Computed values

According to PBE+U, NiTlSbO4 (R-3) has a ΔEf of -1.44 eV per atom.
According to r2SCAN, orthorhombic strontium hafnate (Pnma) has a ΔEf of -3.75 eV per atom. In the lab, it shows a formation enthalpy of -1784 kJ/mol (298 K, Kubaschewski's thermochemical tables).
According to PBEsol, InScAl2N4 (R-3m) has a ΔEf of -1.08 eV per atom.
At the PET-OMat-S (machine-learned potential) level, Ge4S5Te3 (Cm) (remark: doubtful: it relaxed to a cell whose proportions differ from the given one's by over 8%) shows a ΔEf of -0.06 eV per atom.
At the PW91 level, InAl2P2As (P3m1) shows a ΔEf of -0.47 eV per atom.
According to PET-OMat-S (machine-learned potential), FeNi3CuAl3 (P4mm) has a ΔEf of -0.43 eV per atom.
According to WC, V2Se5 (I4/mmm) has a ΔEf of -0.15 eV per atom.
According to PET-OMAD-S (machine-learned potential), IrRhAl6 (P-6m2) has a ΔEf of -0.50 eV per atom.
At the PW91 level, 2H-silicon carbide (P6_3mc) (starting from the wurtzite structure) shows a ΔEf of -0.25 eV per atom. Experimentally, SiC (phase not stated) has a formation enthalpy of -65.3 kJ/mol, or -0.338 eV/atom (298 K, marked uncertain).
At the revTPSS level, CsGeClI2 (Pmmm) (remark: doubtful: it includes the strain energy of another functional's geometry) shows a ΔEf of -1.04 eV per atom.
According to PBEsol+D3, ordered InSe0.75S0.25 (P3m1) has a ΔEf of -0.55 eV per atom.
According to SevenNet-l3i5 (machine-learned potential), an isolated sheet of TiFeCl6 has a ΔEf of -1.27 eV per atom.